Computed values

DFT-r2SCAN predicts that orthorhombic B₅F₃O₇Sr [Cmc2₁] has a ∂Eg/∂p of 134 meV/GPa, a computed dE_g/d ln V of -4.69 eV, a computed aV (lowest direct gap) of -4.69 eV and a bulk modulus of 34.9 GPa. r²SCAN+U gives trigonal CrCs₂N₅O₁₅ [P3₂21] a ∂Eg/∂p of -39.2 meV/GPa, a computed dE_g/d ln V of 0.45 eV, a computed aV (lowest direct gap) of 0.85 eV, a logarithmic derivative of the magnetic moment with respect to volume of 0.03 and a bulk modulus of 11.5 GPa. DFT-r2SCAN predicts that monoclinic O₈Sr₂Zr₃ [C2/m] has a ∂Eg/∂p of 6.4 meV/GPa, a computed dE_g/d ln V of -0.71 eV, a computed aV (lowest direct gap) of -0.74 eV and a bulk modulus of 111 GPa. DFT-r2SCAN gives tetragonal BaMnCm₂S₅ [I4/mcm] a ∂Eg/∂p of -44.8 meV/GPa, a computed dE_g/d ln V of 2.87 eV, a computed aV (lowest direct gap) of 2.16 eV, a logarithmic derivative of the magnetic moment with respect to volume of 0.07 and a bulk modulus of 64.2 GPa. r²SCAN+rVV10 gives rhombohedral AsS₃Tl₃ [R3m] a ∂Eg/∂p of -175 meV/GPa, a computed dE_g/d ln V of 4.54 eV, a computed aV (lowest direct gap) of 4.54 eV and a bulk modulus of 25.9 GPa. r²SCAN+rVV10 gives Ca3Cu2O4Br2 [I4/mmm] a ∂Eg/∂p of 0.7 meV/GPa, a computed dE_g/d ln V of -0.03 eV, a computed aV (lowest direct gap) of 0.38 eV, a logarithmic derivative of the magnetic moment with respect to volume of 0.09 and a bulk modulus of 35.6 GPa. r²SCAN+rVV10 predicts that Ba4BiSbO [I4mm] has a ∂Eg/∂p of -49.4 meV/GPa, a computed dE_g/d ln V of 1.73 eV, a computed aV (lowest direct gap) of 1.73 eV and a bulk modulus of 35.0 GPa. r²SCAN+U gives tetragonal CrF₆Zr [I4/mmm] a ∂Eg/∂p of -65.8 meV/GPa, a computed dE_g/d ln V of 4.34 eV, a computed aV (lowest direct gap) of 3.97 eV, a logarithmic derivative of the magnetic moment with respect to volume of 0.06 and a bulk modulus of 65.9 GPa. r²SCAN+U gives CaMnGeO4 [Pnma] a ∂Eg/∂p of -6.0 meV/GPa, a computed dE_g/d ln V of 0.61 eV, a computed aV (lowest direct gap) of 0.68 eV, a logarithmic derivative of the magnetic moment with respect to volume of 0.05 and a bulk modulus of 102 GPa. r²SCAN+U gives MgCoF4 [I41md] a ∂Eg/∂p of -13.3 meV/GPa, a computed dE_g/d ln V of 1.46 eV, a computed aV (lowest direct gap) of 1.32 eV, a logarithmic derivative of the magnetic moment with respect to volume of 0.02 and a bulk modulus of 109 GPa. r²SCAN+rVV10 gives monoclinic C₈H₈Cu₂N₈ [P2₁/c] a ∂Eg/∂p of 42.5 meV/GPa, a computed dE_g/d ln V of -1.20 eV, a computed aV (lowest direct gap) of -1.18 eV and a bulk modulus of 28.2 GPa. DFT-r2SCAN predicts that orthorhombic Ca₂O₄Pt [Cmmm] has a ∂Eg/∂p of 7.5 meV/GPa, a computed dE_g/d ln V of -0.78 eV, a computed aV (lowest direct gap) of -1.54 eV and a bulk modulus of 105 GPa. r²SCAN+U gives triclinic F₂Fe₂O₁₂P₃Sr₂ [P-1] a ∂Eg/∂p of 21.7 meV/GPa, a computed dE_g/d ln V of -1.45 eV, a computed aV (lowest direct gap) of -1.81 eV, a logarithmic derivative of the magnetic moment with respect to volume of 0.34 and a bulk modulus of 66.5 GPa. DFT-r2SCAN predicts that monoclinic F₂LiO₈Si₂Y₃ [C2/c] has a ∂Eg/∂p of 29.8 meV/GPa, a computed dE_g/d ln V of -3.47 eV, a computed aV (lowest direct gap) of -3.41 eV and a bulk modulus of 116 GPa. r²SCAN+rVV10 predicts that C9H10AsNO4 [P-1] has a ∂Eg/∂p of -31.2 meV/GPa, a computed dE_g/d ln V of 0.42 eV, a computed aV (lowest direct gap) of 0.49 eV and a bulk modulus of 13.4 GPa. r²SCAN+rVV10 predicts that rhombohedral Br₆MgRb₄ [R-3c] has a ∂Eg/∂p of 144 meV/GPa, a computed dE_g/d ln V of -2.45 eV, a computed aV (lowest direct gap) of -2.19 eV and a bulk modulus of 17.0 GPa. r²SCAN+rVV10 gives h-BN a ∂Eg/∂p of -145 meV/GPa, a computed dE_g/d ln V of 5.00 eV, a computed aV (lowest direct gap) of 4.50 eV and a bulk modulus of 34.6 GPa. As measured, it has a pressure slope of the gap of -36 meV/GPa (for the indirect gap, from the optical absorption edge) and a bulk modulus of 36.7 GPa (h-BN). r²SCAN+rVV10 predicts that monoclinic As₆F₄₆Nd₂Xe₅ [C2/m] (remark: 4f levels left out) has a ∂Eg/∂p of -105 meV/GPa, a computed dE_g/d ln V of 1.79 eV, a computed aV (lowest direct gap) of 1.77 eV and a bulk modulus of 17.1 GPa. DFT-r2SCAN gives SrCaTi2N4 [P4mm] a ∂Eg/∂p of -7.6 meV/GPa, a computed dE_g/d ln V of 1.03 eV, a computed aV (lowest direct gap) of 1.03 eV and a bulk modulus of 136 GPa. DFT-r2SCAN gives KH2PO3S [Cm] a ∂Eg/∂p of 152 meV/GPa, a computed dE_g/d ln V of -3.77 eV, a computed aV (lowest direct gap) of -4.18 eV and a bulk modulus of 24.9 GPa. r²SCAN+rVV10 predicts that C6H22Cl4N2Sn [P-1] has a ∂Eg/∂p of 75.9 meV/GPa, a computed dE_g/d ln V of -1.06 eV, a computed aV (lowest direct gap) of -1.11 eV and a bulk modulus of 13.9 GPa. r²SCAN+U gives GaNbVO6 [P42nm] a ∂Eg/∂p of -1.2 meV/GPa, a computed dE_g/d ln V of 0.29 eV, a computed aV (lowest direct gap) of 0.23 eV, a logarithmic derivative of the magnetic moment with respect to volume of 0.51 and a bulk modulus of 236 GPa. DFT-r2SCAN gives chinleite-(Nd) (NaNd(SO₄)₂·H₂O) (remark: 4f levels left out) a ∂Eg/∂p of 77.3 meV/GPa, a computed dE_g/d ln V of -4.48 eV, a computed aV (lowest direct gap) of -4.48 eV and a bulk modulus of 57.9 GPa. r²SCAN+rVV10 gives tetragonal Ag₃Al₂InSe₆ [I-4] a ∂Eg/∂p of 43.0 meV/GPa, a computed dE_g/d ln V of -2.53 eV, a computed aV (lowest direct gap) of -2.53 eV and a bulk modulus of 58.9 GPa. DFT-r2SCAN gives orthorhombic Cu₂Se₂SiTe₂Zn [Fmm2] a ∂Eg/∂p of 20.4 meV/GPa, a computed dE_g/d ln V of -1.27 eV, a computed aV (lowest direct gap) of -1.61 eV and a bulk modulus of 62.5 GPa. r²SCAN+U predicts that triclinic FeO₁₂V₄ [P1] has a ∂Eg/∂p of 25.6 meV/GPa, a computed dE_g/d ln V of -1.16 eV, a computed aV (lowest direct gap) of -1.21 eV, a logarithmic derivative of the magnetic moment with respect to volume of 0.18 and a bulk modulus of 45.1 GPa. DFT-r2SCAN predicts that Sr3CaF8 [I4/mmm] has a ∂Eg/∂p of 68.6 meV/GPa, a computed dE_g/d ln V of -5.32 eV, a computed aV (lowest direct gap) of -5.34 eV and a bulk modulus of 77.7 GPa. DFT-r2SCAN gives monoclinic BaCuIrO₆ [C2] a ∂Eg/∂p of -8.7 meV/GPa, a computed dE_g/d ln V of 0.68 eV, a computed aV (lowest direct gap) of 0.26 eV, a logarithmic derivative of the magnetic moment with respect to volume of 0.07 and a bulk modulus of 78.1 GPa. DFT-r2SCAN predicts that BaHfV2O8 [P-3m1] has a ∂Eg/∂p of 13.4 meV/GPa, a computed dE_g/d ln V of -0.93 eV, a computed aV (lowest direct gap) of -0.93 eV and a bulk modulus of 69.4 GPa. DFT-r2SCAN gives hexagonal Cd₃P₃Pr [P6₃/mmc] (remark: 4f levels left out) a ∂Eg/∂p of -28.6 meV/GPa, a computed dE_g/d ln V of 1.92 eV, a computed aV (lowest direct gap) of -3.02 eV and a bulk modulus of 67.0 GPa. r²SCAN+U predicts that monoclinic MgNi₂O₄ [Cm] has a ∂Eg/∂p of -0.1 meV/GPa, a computed dE_g/d ln V of 0.01 eV, a computed aV (lowest direct gap) of 0.83 eV, a logarithmic derivative of the magnetic moment with respect to volume of 0.66 and a bulk modulus of 179 GPa. DFT-r2SCAN predicts that cubic AlCo₄CuSe₈ [F-43m] has a ∂Eg/∂p of -14.7 meV/GPa, a computed dE_g/d ln V of 1.44 eV, a computed aV (lowest direct gap) of -0.87 eV and a bulk modulus of 97.8 GPa.